DFT results

Formula; Symmetry; System; Method; Remark; Result; expt.
Ru₂Ga₂Ge; No. 164; -; HSE06; -; DOS near E_F (about ±0.2 eV) 0.392 states/eV per atom; -
HfTiRu₂; No. 225; +2.4% (001) biaxial strain, out-of-plane dimension fixed; HSE06; doubtful; mean magnitude of the group velocity on the Fermi surface 4.920 10⁵ m/s; -
Sc2Sb; P4/nmm; -; PBEsol; -; electrical resistivity at 300 K 40.4 micro-ohm cm; -
ScZnGaAl; No. 47; -; mBEEF; -; heat of formation -0.48 eV/atom; -
NiAs-type CrTe; -; -; BEEF-vdW; -; "DOS near E_F (about ±0.2 eV) 0.409 states/eV per atom; mean magnitude of the group velocity on the Fermi surface 3.980 10⁵ m/s; spin polarization P close to the Fermi level 90.45 %; maximum spin magnetic moment on a single atom 3.798 μB"; ordered moment 2.45 μB (NiAs type, for Cr)
ZrTi₂ZnIn₂; No. 139; -; HSE06; -; V/N 18.8 Å^3/atom; -
gamma-CsPbI₃; -; (001) biaxial strain, ε = -1%; PBEsol+D3; -; theoretical minimum direct band gap 2.538 eV; -
thortveitite (Sc₂Si₂O₇); No. 12; (100) biaxial strain, ε = +3%; DD-RSH-CAM; -; theoretical E_gap 8.61 eV; -
Mn2OSe; P3m1; at 1 GPa; r2SCAN; without LO-TO splitting; highest Γ-point phonon frequency 455 cm-1; -
HfSiO₄; No. 141; -; PET-MAD-S 1.6 (machine-learned potential); -; "lattice thermal conductivity (κ_xx + κ_yy + κ_zz)/3 at room temperature 21.00 W/(m·K); 300 K lattice thermal conductivity (LTC) transverse to the c axis 19.00 W/(m·K); lattice thermal conductivity in the c direction at room temperature 25.02 W/(m·K); Tr(κ_L)/3 at room temperature with zero isotopic mass variance 21.17 W/(m·K)"; thermal conductivity 13.3 W/(m K) (polycrystal, 97.6% dense, 303 K, laser flash and hot disk), thermal conductivity 11 W/(m K) (polycrystal, 295 K)
K2YO6I; Fm-3m; -; r2SCAN; -; conduction-band effective mass 0.55 m₀; -
In₃GaSb₄; No. 121; -; PBEsol; -; B_0 45 GPa; -
AuGaTe₂; No. 1; -; PET-OMat-S+D3(BJ) (machine-learned potential); without LO-TO splitting; highest Γ-point phonon frequency 235 cm-1; -
TiPtS2Se2; P-3m1; -; HSE06+D3(BJ); doubtful; theoretical minimum direct band gap 0.456 eV; -
zinc-blende BP; F-43m; -; r2SCAN; -; "Hill shear modulus 175.4 GPa; modulus of elasticity (Hill average) 391.7 GPa; elastic stiffness coefficient c11 363.6 GPa; elastic stiffness coefficient c12 73.59 GPa; elastic stiffness coefficient c44 199.2 GPa; ν_H 0.117"; shear modulus 136 GPa, Young's modulus 324 GPa, C11 315 GPa (293 K), C12 100 GPa (zincblende, 298 K, Brillouin scattering), C44 160 GPa (zincblende, 298 K, Brillouin scattering), Poisson's ratio 0.15 (polycrystal, derived from nanoindentation modulus and X-ray bulk modulus)
CdZn₂STe₂; No. 119; uniaxial strain ∥ [001]: +1.5%; HSE06; without LO-TO splitting; highest Γ-point phonon frequency 257 cm-1; -
PtSeTe; P-3m1; -; optB88-vdW; without LO-TO splitting; highest Γ-point phonon frequency 199 cm-1; -
BiAlF6; R-3; at 4 GPa; PET-MAD-S 1.6 (machine-learned potential); -; min. optical phonon freq. at Γ (imag. as negative) 99.20 cm-1; -
AlGa₃Se₈; No. 1; -; r²SCAN+D3(BJ); -; heat of formation -0.55 eV/atom; -
Li₂H₆PtO₆; No. 147; (0001) biaxial strain, ε = -2.25%; rVV10; -; V/N 7.3 Å^3/atom; -
Mg₃BN₃; No. 176; -; PBEsol; -; "longitudinal wave speed c_L in a polycrystal 9.407 km s⁻¹; polycrystalline transverse sound velocity 5.573 km s⁻¹; θ_D^el 850.9 K"; -
MnCo₂Zn₄; No. 166; lattice parameters set to MnCo₂Al₄ values; r2SCAN; doubtful: the cells may differ in a second way, such as a distortion that only some of them made, so their differences needn't come from the stated change; min. optical phonon freq. at Γ (imag. as negative) 98.03 cm-1; -
SrMg₂Bi₂; No. 139; -; SCAN; -; heat of formation -0.61 eV/atom; -
WN₂; No. 187; (101̄0) biaxial strain, ε = +2.4%; WC; -; "strain energy per atom 28.23 meV atom⁻¹; mean in-plane normal stress in the tension-positive convention 19.27 GPa"; -
Mg₂Zn₂S₃Se; No. 156; -; HSE06; -; "density ρ 3.319 g/cc; mean nearest-neighbor separation 2.391 Å; lattice parameter a 3.980 Å; c 12.93 Å; mean Zn-site bond distance (CN = 4) 2.412 Å"; -
KLi₂Sb; No. 38; -; CAM-B3LYP; -; V/N 29.6 Å^3/atom; -
Hf3TaSe6Te2; P2/m; -; r²SCAN+D3(BJ); -; mean Ta-site bond distance (CN = 6) 2.740 Å; -
ZrZnSb₂; No. 38; lattice parameters set to ZrAlSb₂ values; HSE06; -; theoretical E_gap 0.00 eV; -
Sc₄PdAu₃Ag₄; No. 44; -; r2SCAN; -; V/N 18.2 Å^3/atom; -
Nb₅VIn₂; No. 139; -; PET-OMAD-S (machine-learned potential); -; min. optical phonon freq. at Γ (imag. as negative) 70.88 cm-1; -
InAl2P3; I-4m2; -; PET-OMAD-S (machine-learned potential); -; "lattice thermal conductivity (κ_xx + κ_yy + κ_zz)/3 at room temperature 27.80 W/(m·K); 300 K lattice thermal conductivity (LTC) transverse to the c axis 32.63 W/(m·K); Tr(κ_L)/3 at room temperature with zero isotopic mass variance 27.86 W/(m·K)"; -
Co₂RhAl₃; No. 123; -; mBEEF; -; magnetization M 0.09 μB/atom; -